HAlO2, 2D sheet, in-plane uniaxial ε = +1.2%, ⊥ shortest lattice translation
functional: PBEsol
lattice constant a: 2.882 Å
lattice constant b: 3.718 Å
height between the outermost atoms: 5.267 Å
longest distance from O to its first shell of neighbours: 1.965 Å
transverse strain in the plane: -0.257 %

Mg3ZnO4 in Pmm2, -1.5% biaxial strain in the (010) plane
functional: rigid-ion Morse (force field)
energy relative to the unstrained cell: 4.547 meV/atom
mean in-plane stress, positive in tension: -4.522 GPa

trigonal lanthanum scandate in P3m1, #156
functional: r²SCAN
theoretical smallest direct gap: 4.081 eV
measured: LaScO3 (Pnma): band gap = 6.0 eV (onset of optical conductivity)

cubic Sr2PbZrO6 in Fm-3m, #225
functional: SevenNet-0 (machine-learned potential)
remark: without LO-TO splitting
highest zone-center phonon frequency: 780 cm-1

TlNiGaF6 in P-31c
functional: r²SCAN
net magnetic moment: 0.00 μB/atom

cubic GdCoPd12 in Fm-3c, #226
functional: PBE+U
volume: 17.1 Å³/atom

orthorhombic ZrNbCu2 in Amm2, #38
functional: r²SCAN
formation energy: 0.03 eV/atom

AlGaF6 in R-3, +1.5% biaxial strain in the (0001) plane
functional: PBE
volume: 12.3 Å³/atom

orthorhombic MnCo2NiAl4 in Cmmm, #65
functional: SevenNet-l3i5 (machine-learned potential)
volume: 12.1 Å³/atom

AlB2-type hafnium diboride, -3% uniaxial strain parallel to [0001]
functional: PBE
density of states within about 0.2 eV of the Fermi level: 0.098 states/eV per atom
energy relative to the unstrained cell: 11.90 meV/atom
uniaxial stress, positive in tension: -12.56 GPa

monoclinic MgZn2S3 in Cc, #9
functional: LDA
hole mass (harmonic mean over directions): 0.441 m_e

tetragonal GaAlP2 in P-4m2, #115, +1.5% uniaxial strain parallel to [100]
functional: PBEsol
lowest optical phonon at the zone centre (negative if imaginary): 117.8 cm⁻¹
mean electronic relative permittivity: 9.507

wurtzite copper(I) iodide
functional: r²SCAN
volume: 27.3 Å³/atom
measured: volume = 28.51 Å³/atom (diffraction)

rock-salt lithium chloride
functional: PBE
theoretical smallest direct gap: 6.460 eV
measured: band gap = 9.4 eV (rock salt, mostly low-temperature values)

trigonal Hf3ZrNb2N6 in P3m1, #156, ε_biax = -1.2% in the (0001) plane
functional: r²SCAN
density of states within about 0.4 eV of the Fermi level: 0.356 states/eV per atom
mean in-plane stress, positive in tension: -5.309 GPa

ZrTi2N3 in Immm, +1% biaxial strain in the (001) plane
functional: LDA
density of states within about 0.2 eV of the Fermi level: 0.430 states/eV per atom